First-principles data

| compound | space group | case | method | remark | result | experiment |
|---|---|---|---|---|---|---|
| Li$_{2}$CaAg$_{2}$P$_{2}$ | R-3m | (10-11) facet, 10.9 Å film | SevenNet-l3i5 (machine-learned potential) | - | surface energy 0.8 J m-2 | - |
| SrCu$_{2}$Se$_{2}$ | P-3m1 | - | r2SCAN | - | electron effective mass 0.13 m_e | - |
| FeOCl-type zirconium nitride chloride | - | 2D form, 3 layers | GW (G0W0 from r²SCAN) | - | calculated E$_{g}$ 3.1 eV | bulk ZrNCl (R-3m): band gap 3.0 eV |
| PtZn4Co4 | Cm | - | PBEsol | - | density of electronic states g(E) within roughly 0.4 eV on either side of the Fermi level 1.023 states/eV per atom; spin polarisation of the electronic states near the Fermi level -66.63 %; largest local spin magnetic moment μ$_{spin}$ 1.414 μB | - |
| SrCa2LaIr | P2/m | Rh substituting for Ir, 1 in 6 | r²SCAN+rVV10 | doubtful: it includes the strain energy of another functional's geometry | energy of substitution 0.0 eV | - |
| Ag$_{3}$La$_{2}$GaO$_{6}$ | C2/m | - | LDA | doubtful: it includes the strain energy of another functional's geometry | mixing enthalpy with respect to R-3m AgGaO$_{2}$ and R-3m AgLaO$_{2}$ 97.80 meV per atom | - |
| Sb2SnSe5 | P1 | neutral Se-on-Sb antisite (site 1 of 2), 32-atom cell, from the pure elements | rev-vdW-DF2 | doubtful: it includes the strain energy of another functional's geometry | defect formation enthalpy ΔH$_{f}$ 1.1 eV | - |
| Cd$_{4}$ZnS$_{4}$Se | Imm2 | Ag$_{\mathrm{Cd}}$ defect (site 4 of 4), 1 in 12 | PBEsol | - | energy of substitution 1.9 eV | - |
| FeAg3F7 | Cmmm | neutral F vacancy (4-fold site), 33-atom cell, from the pure elements | r2SCAN | not the ground state | defect formation enthalpy ΔH$_{f}$ 2.1 eV | - |
| α-yttrium dicarbide | - | La$_{\mathrm{Y}}$ defect, 1 in 8 | HSE06 | - | energy of substitution 0.4 eV | - |
| LiSiGeAs$_{3}$ | Cc | - | PET-MAD-S 1.6 (machine-learned potential) | - | mean atomic volume 22 Å3/atom | - |
| Al$_{3}$BN$_{2}$P$_{2}$ | P3m1 | (11-20) facet, 8.2 Å film | HSE12s | doubtful: this k-mesh is coarse for a metal | electron affinity 3.4 eV | - |
| AgCu$_{6}$ | Immm | (110) facet, 8.4 Å film | r2SCAN | - | calculated E$_{g}$ 0.0 eV | - |
| L12 TiRh$_{3}$ | - | - | MS-PBEl | - | density of electronic states g(E) within roughly 0.2 eV on either side of the Fermi level 0.821 states/eV per atom; average v$_{F}$ 4.264 10⁵ m/s | - |
| MgLa2MnO6 | R-3 | (11-20) surface, 11.0 Å film | HSE06 | doubtful: the result may have an error that comes from the set-up or the analysis | largest local spin magnetic moment μ$_{spin}$ 2.684 μB | - |
| BaBiCuS$_{3}$ | Cmcm | - | WC | doubtful: it includes the strain energy of another functional's geometry | enthalpy of formation -1.0 eV per atom | - |
| Ta$_{2}$WMoSe$_{8}$ | P3m1 | I$_{\mathrm{Se}}$ defect (site 1 of 8), 1 in 24 | HISS | - | density of electronic states g(E) within roughly 0.4 eV on either side of the Fermi level 0.271 states/eV per atom | - |
| Mn$_{5}$Al$_{8}$ | R3m | - | LDA | - | density of electronic states g(E) within roughly 0.4 eV on either side of the Fermi level 0.730 states/eV per atom | - |
| MgMnPd6 | I4mm | neutral Mg vacancy, 32-atom cell | r2SCAN | doubtful | total spin magnetic moment of the cell 22.49 μB | - |
| Ca$_{2}$VO$_{4}$ | - | slab cut parallel to the (010) plane, about 14 Å thick (on the ordered crystal's own axes) | PBEsol | - | magnetic moment per atom 0.1 Bohr magnetons per atom | - |
| Ga$_{5}$AlN$_{6}$ | C222 | v$_{\mathrm{Ga}}^{0}$ defect (site 2 of 3), 24-atom cell, from the pure elements | vdW-DF | doubtful: it includes the strain energy of another functional's geometry | defect formation enthalpy ΔH$_{f}$ 6.5 eV | - |
| Sc3BiTe2 | - | (001) film, about 12 Å thick (on the ordered crystal's own axes), with Se for the outermost Te | HSE06 | - | calculated E$_{g}$ 0.0 eV | - |
| RbK2OCl | P4/mbm, no. 127 | - | PBEsol | - | reciprocal of the direction-averaged inverse hole effective mass 1.065 m_e; VRH shear modulus G 11.81 GPa; VRH Young's modulus 29.75 GPa; C$_{11}$ 31.67 GPa; C$_{12}$ 14.58 GPa; C$_{13}$ 11.29 GPa | - |
| LaY$_{2}$BiTe$_{2}$ | C2/m | - | PET-OMAD-S (machine-learned potential) | - | VRH shear modulus G 21.82 GPa; VRH Young's modulus 58.44 GPa; mixing enthalpy with respect to Immm Y$_{3}$BiTe$_{2}$ and Immm La$_{3}$BiTe$_{2}$ 6.771 meV per atom; Voigt-Reuss-Hill Poisson ratio ν$_{VRH}$ 0.339; longitudinal acoustic velocity (polycrystalline average) 3.545 km/s; speed of sound (shear waves, polycrystal) 1.748 km/s | - |
| YAlN$_{2}$ | Pna2$_{1}$ | (100) facet, 11.9 Å film | HISS+SOC | - | electron affinity 1.3 eV | - |
| FeCoGa | I4mm | (100) facet, 4.3 Å film | BEEF-vdW | - | calculated E$_{g}$ 0.0 eV | - |
| ZrMoSeTe$_{3}$ | P3m1 | Mo$_{\mathrm{Zr}}^{0}$ defect, 24-atom cell | MGGAC | - | density of electronic states g(E) within roughly 0.4 eV on either side of the Fermi level 0.377 states/eV per atom | - |
| SnCaN2 | I-42d, No. 122 | neutral nitrogen vacancy, 32-atom cell, from the pure elements | r2SCAN | - | defect formation enthalpy ΔH$_{f}$ 2.0 eV | - |
| Cd3O2S | Cc | (010) surface, 11.3 Å film | r2SCAN | - | calculated E$_{g}$^dir 0.983 eV | - |
| Y2Pt4Al3Ge | P-4m2 | neutral Pt vacancy (site 1 of 3), 30-atom cell, from the pure elements | r2SCAN | - | defect formation enthalpy ΔH$_{f}$ 2.5 eV | - |
| Cd$_{2}$HgTe$_{3}$ | Cc | (010) facet, 6.9 Å film | optB88-vdW | - | valence band maximum below the vacuum level 5.3 eV | - |
| SrPb$_{2}$F$_{6}$ | Immm | (100) facet, 8.3 Å film | r2SCAN | - | surface energy 0.4 J m-2 | - |